Compound & Symmetry & System & Method & Result & experimental value \\
\hline
Pb2ScNbO6 (PSN) & Amm2, no. 38 & neutral V(O) center (next to 1 Nb), simulation box of 30 atoms & GGA-PBE & calculated widest gap in the density of states around EF 1.455 eV; calculated energy separation between the highest filled and lowest empty states 0.163 eV & undoped Pb2ScNbO6 (alloy, Pm-3m): band gap = 3.2 eV (optical absorption edge) \\
C49 TiSi2 & Cmcm & (001) surface, 3.5 Å film & LDA & density of electronic states g(E) within roughly 0.2 eV on either side of the Fermi level 0.723 states/eV per atom & - \\
AsGaIn2Sb2(11-20) surface & P3m1, no. 156 & film thickness 4.5 Å & GGA-PBE & mean NN distance 2.640 Å; z_max − z_min of the slab's atomic positions 3.142 Å; minimum atomic pair distance r_min 2.472 Å & - \\
CuSe (cupric selenide) & P4/nmm, no. 129 & - & PBE+D3(BJ) & density of electronic states g(E) within roughly 0.2 eV on either side of the Fermi level 0.680 states/eV per atom & - \\
InSbSeTe2 & R3m, no. 160 & sheet, 1 layer thick & HSE & IP 5.80 eV & - \\
AsNbSi(100) surface & P4/nmm, no. 129 & film thickness 10.5 Å & r²SCAN & density of electronic states g(E) within roughly 0.2 eV on either side of the Fermi level 0.371 states/eV per atom & - \\
ZrTi2C & P63/mmc & P substituting for C, 25% P & GGA-PBEsol & density of electronic states g(E) within roughly 0.4 eV on either side of the Fermi level 0.902 states/eV per atom & - \\
As2BeSn(11-20) surface & R3m, no. 160 & film thickness 4.0 Å & BLYP+D3(BJ) & E_vac − E_CBM 4.00 eV & - \\